crystal, space group, system, functional, result, observed
willemite-II trisilicon tetranitride, -, +1.5% axial strain in the [111] direction, PET-OMat-S+D3(BJ) (machine-learned potential), "energy relative to the unstrained cell 3.400 meV/atom; uniaxial stress, positive in tension 7.478 GPa", -
PdIn, Pm-3m, -, GGA-PBE, volume 18 Å³ per atom, -
HfPtS2Te2, -, "atomically thin sheet, uniaxially strained by -0.75% along a shortest lattice vector", GGA-PBEsol, work function 4.6 eV, -
Ta5As6, P6_3/mcm, -, DFT-LDA, density of states within about 0.4 eV of the Fermi level 0.503 states/eV per atom, -
cubic barium zirconium oxide, -, pressure: 5 GPa, GGA-PBEsol, Poisson's ratio (Hill average) 0.257; longitudinal speed of sound in a polycrystal 7.115 km/s; transverse speed of sound in a polycrystal 4.069 km/s; elastic Debye temperature 556.0 K, "BaZrO3 (Pm-3m) at ambient pressure: Poisson's ratio = 0.237 (polycrystal, 96% dense, 298 K), Debye temperature = 544 K (from elastic constants, ultrasonic pulse echo)"
palladium monosilicide, Pmmn, -, GGA-PBE, density of states within about 0.4 eV of the Fermi level 0.217 states/eV per atom, -
MgHgSe2, P3m1, -, GW (G0W0 from LDA), theoretical band gap 0.6 eV, -
Cd6S3Se2Te, P31m, -3% axial strain in the [1-100] direction, Stillinger-Weber (force field), volume 27 Å³ per atom, -
OsSbSe, P2_1/c, (001) plane strained biaxially by +2.4%, PW91, theoretical band gap 1.0 eV, -
wurtzite magnesium selenide, P6_3mc, [0001]–[11-20] shear strain: +1.8%, DFT-LDA, hole mass (harmonic mean over directions) 0.451 m_e, -
Pd2Co6GeSi7, Pm, -, r²SCAN, density of states within about 0.4 eV of the Fermi level 0.352 states/eV per atom, -
Sn2SSe3, -, atomically thin sheet, GGA-PBE, theoretical smallest direct gap 0.874 eV, -
CdBe3Te4, P-43m, -, HSE06@PBE, theoretical smallest direct gap 2.521 eV, -
KRbInCuCl6, F-43m, -, r²SCAN, lattice constant a 10.06 Å; density 3.361 g/cm³; mean distance to the nearest neighbour 2.709 Å, -
ScLuTi2O6, P-3m1, -, r²SCAN, net magnetic moment 0.1 μB per atom, -
calcium gallium sulfide, Cccm, +1.5% axial strain in the [100] direction, PET-OMAD-S (machine-learned potential), "energy relative to the unstrained cell 1.617 meV/atom; uniaxial stress, positive in tension 1.633 GPa", -